DFT results

r²SCAN predicts that CoGa3(BO3)4 (P-1) has a bulk modulus K of 220 GPa.
HSE06 gives Ba2SeS (R-3m) a formation energy from the elements of -2.3 eV atom⁻¹.
r²SCAN+U predicts that Sr9Fe5WO21 (C2/m) has a formation energy from the elements of -2.5 eV atom⁻¹.
r²SCAN predicts that Y2Au (Pnma) has a V/N of 26 Å3/atom. In experiments on it, the volume is 26.05 Å³/atom (293 K, diffraction).
r²SCAN+rVV10 predicts that the (010) facet of In2SbAs (P212121) (remark: perhaps lowered by a distortion) has a surface energy per unit area of 0.5 J m⁻².
r²SCAN gives CoNiSi2 (R3) a bulk modulus K of 228 GPa.
r²SCAN+rVV10 predicts that Hf2Ge2TeSe (P4mm) has a formation energy from the elements of -0.9 eV atom⁻¹.
r²SCAN predicts that a neutral oxygen monovacancy in cubic SrTaO3 has a change in net magnetic moment per vacancy of 0.00 Bohr magnetons.
r²SCAN gives Nb2PbB3 (Cmmm) a calculated density of 8.38 g/cm^3, an energy above the convex hull of competing phases of 121 meV/atom, a cohesion energy of 6.27 eV atom⁻¹ and a DOS at the Fermi level of 0.29 per eV per atom.
r²SCAN gives the (001) facet of HfAl2Ge (I4/mmm) a surface energy per unit area of 1.3 J m⁻².
RPBE gives the (1110) facet of TiNi6Pt4ZnAl8 (I4/mmm) a C adsorption energy (RPBE) of 2.70 eV.
r²SCAN+rVV10 gives RbAg2TaSe4 (I222) a calculated density of 5.84 g/cm^3, an energy above the convex hull of competing phases of 69 meV/atom and a cohesion energy of 3.99 eV atom⁻¹.
r²SCAN+rVV10 predicts that the (102) facet of CuZn2GaTe4 (I-42m) has a surface energy per unit area of 0.5 J m⁻².
r²SCAN+U predicts that Cs4Mo4(NSO3)(SO4)7 (P1) has a calculated density of 3.66 g/cm^3 and an energy above the convex hull of competing phases of 36 meV/atom.
r²SCAN+U+rVV10 gives Cu18O17(O2) (P1) a V/N of 10 Å3/atom.
r²SCAN predicts that a neutral oxygen monovacancy in GeAs2O7 (P21) (O-rich) has a formation energy of 2.0 eV.
r²SCAN gives La2Co9Si (Immm) a maximum local moment m_max of 1.85 Bohr magnetons, a saturation magnetic polarisation J_s of 0.93 T, a magnitude of the spin polarization at the Fermi level of 60 % and an energy by which FM order is favored over the best competing order of 18 meV per magnetic atom.
the study of doping limits (r²SCAN, against HSE06's band edges) gives BiCu3S3 (P212121) an n-type doping limit below the CBM of 0.82 eV.
r²SCAN gives CaYCoRuSi2 (P-4m2) a maximum local moment m_max of 0.11 Bohr magnetons, a saturation magnetic polarisation J_s of 0.04 T, a magnitude of the spin polarization at the Fermi level of 17 % and an energy by which FM order is favored over the best competing order of 5 meV per magnetic atom.
r²SCANh gives a neutral cadmium monovacancy in Cd3Zn7Al4Se15 (P1) a change in net magnetic moment per vacancy of 0.00 Bohr magnetons.
r²SCAN+rVV10 gives Sr3MgCdAs2Se2 (P63mc) a V/N of 28 Å3/atom.
r²SCAN predicts that a dilute O impurity in Al3W4N8 (P63/mmc) has an enthalpy of solution of O substituting for N of -1.97 eV, a solution energy of O on the N site at saturation of 1.96 eV and a volume change per O atom substituting for N of 1.6 Å3.
r²SCAN+rVV10 gives Mg8MoCd8Sn15As31Se (P1) (remark: the magnetic order is undecided) a maximum local moment m_max of 0.68 Bohr magnetons, a saturation magnetic polarisation J_s of 0.01 T and an energy by which FM order is favored over the best competing order of -1 meV per magnetic atom.
HSE06 predicts that ZnTaNbO6 (Cm) has a calculated E_g^dir of 4.19 eV.
r²SCAN predicts that Cs5Cd4As2Te2Br3 (P4/mmm) has a V/N of 36 Å3/atom.
r²SCAN gives LiPrO2 (P21/c) (remark: 4f moments left out) a net spin moment of 0.0 μ_B/atom.
r²SCAN gives Sc5Ir3 (P63/mcm) a bulk modulus K of 115 GPa.
r²SCAN predicts that Ti8C2N5 (P41212) has a V/N of 10 Å3/atom.
r²SCAN predicts that ZnSi3C2N2 (P-4m2) has a net spin moment of 0.0 μ_B/atom.
r²SCAN predicts that the (0001) facet of Cu2SeS (P3m1) has a surface energy per unit area of 0.3 J m⁻².
RPBE gives the (114) facet of Ta2Ga5Al (I-4m2) a C adsorption energy (RPBE) of 2.39 eV.
HSE06 predicts that K10H(CH3)(CN2)4 (P-1) has a calculated band gap of 4.7 eV.